First-principles data

Calculations on Mn2Fe3 (Fmmm) with r²SCAN (remark: doubtful: it includes the strain energy of another functional's geometry) yield a formation enthalpy of 0.26 eV atom⁻¹.

Calculations on a CoPdGeSi(001) slab (P2_1, #4) (14.1-Å-thick slab) with GGA-PBE (remark: doubtful: it includes the strain energy of another functional's geometry) yield an E_surf of 0.69 J/m^2.

In experiments on In0.5Al0.5N (alloy, wurtzite, P63mc), the optical gap is 2.56 eV (film, sputtered on sapphire, degenerate n-type 10^20-10^21 cm-3, Burstein-Moss shifted). Calculations on ordered In0.5Al0.5N (Cm, #8) with revPBE+D3(BJ) yield a theoretical widest DOS gap near the Fermi level E_F of 1.214 eV and a theoretical energy gap between occupied and unoccupied states of 1.214 eV.

Calculations on the neutral V_{Ga} defect in ordered In0.75Ga0.25Se (P3m1, #156) (32-atom host supercell, chemical potentials taken from the elemental phases) with PBE+D3(BJ) yield a formation energy E_f of 2.10 eV.

With GGA-PBEsol, we obtain for the Fe_{Mn} defect in CuAu-I-type PtMn (1/16 substitution) a DOS within ~0.4 eV of E_F of 0.607 states/eV per atom, a degree of spin polarisation around E_F of 7.51 %, a net spin magnetic moment per cell of 0.353 μB and a maximum spin magnetic moment on a single atom of 3.444 μB.

With GGA-PBE, we obtain for an ordered Sn0.5Si0.5O2(100) slab (Pmn2_1, #31) (7.4-Å-thick slab) a theoretical energy band gap of 0.42 eV.

Calculations on CaSb2 (calcium diantimonide) (Cmcm, #63) with GGA-PBEsol yield a DOS within ~0.2 eV of E_F of 0.294 states/eV per atom.

With WC, we obtain for a CuAlH4(100) slab (Cmmm, #65) (8.8-Å-thick slab) a DOS within ~0.2 eV of E_F of 0.098 states/eV per atom.

Calculations on the neutral V_{Mo} defect (site 2 of 2) in δ-molybdenum mononitride (P6_3mc, #186) (32-atom supercell, Mo-rich conditions) with GGA-PBE yield a formation energy E_f of 0.97 eV.

With r²SCAN, we obtain for the (010) surface of GeSc2SeTe3 (Imm2) (5.8 Å film) an E_surf of 0.23 J/m^2.

Calculations on a TiRuO4(110) slab (I4_1md, #109) (6.9-Å-thick slab) with r²SCAN yield a theoretical energy band gap of 0.00 eV.

Calculations on a PbSi2Ge3(100) slab (I-4m2, #119) (4.1-Å-thick slab) with LDA yield a DOS within ~0.2 eV of E_F of 0.574 states/eV per atom.

Experiment gives bulk AlP (F-43m) a band gap of 2.45 eV (300 K). With GGA-PBE, we obtain for a zinc blende aluminum monophosphide(110) slab (9.6-Å-thick slab) a theoretical energy band gap of 0.99 eV.

With SevenNet-l3i5 (machine-learned potential), we obtain for the neutral V_{O} defect (site 5 of 5) in coesite (silicon(IV) oxide) (24-atom supercell, O-rich conditions) a formation energy E_f of 5.72 eV.

With TPSS, we obtain for a two-dimensional crystal of ordered InSe0.75S0.25 (Cm, #8) (layer count 2) (remark: doubtful) a CBM depth below vacuum of 4.42 eV.

Measurements on bulk Cu (Fm-3m) find a band gap of 0 eV (a metal, no gap). With PW91, we obtain for a hcp copper(0001) slab (P6_3/mmc, #194) (10.5-Å-thick slab) a theoretical energy band gap of 0.00 eV.

Calculations on a rock salt lithium bromide(001) slab (Fm-3m, #225) (10.8-Å-thick slab) with GGA-PBEsol yield a CBM depth below vacuum of 1.69 eV.

Calculations on AlInGaPSb2 (C222_1, #20) with PBE0 (remark: doubtful: it includes the strain energy of another functional's geometry) yield a mixing enthalpy with respect to I-4m2 In2GaPSb2 and I-4m2 Al2GaPSb2 of -2.763 meV/atom.

Calculations on a neutral Al interstitial in Ta6AlSiC4 (P-6m2) (48-atom cell) with r2SCAN+rVV10 yield a DOS within ~0.4 eV of E_F of 0.364 states/eV per atom.

With GGA-PBE, we obtain for a (11-20) slab of BiSb (bismuth antimonide) (R3m, #160) (9.0-Å-thick slab) a mean nearest-neighbour distance of 3.012 angstrom, a slab thickness between the outermost nuclei of 7.134 angstrom and a shortest nearest-neighbor distance of 3.004 angstrom.

With GGA-PBEsol, we obtain for Li2TaNbO6 (C2/m, #12) a theoretical energy band gap of 3.71 eV.

With PET-MAD-S 1.6 (machine-learned potential), we obtain for Au2Cu (P-3m1) a formation enthalpy of 0.01 eV atom⁻¹.

With r²SCAN, we obtain for a neutral Ta-on-Nb antisite in Hf2TaNbN4 (P3m1) (32-atom cell, from the pure elements) a formation energy E_f of 0.16 eV.

Calculations on a (001) slab of NiWO4 (nickel tungsten oxide) (P2/c, #13) (7.4-Å-thick slab) with GGA-PBEsol yield an E_surf of 1.39 J/m^2.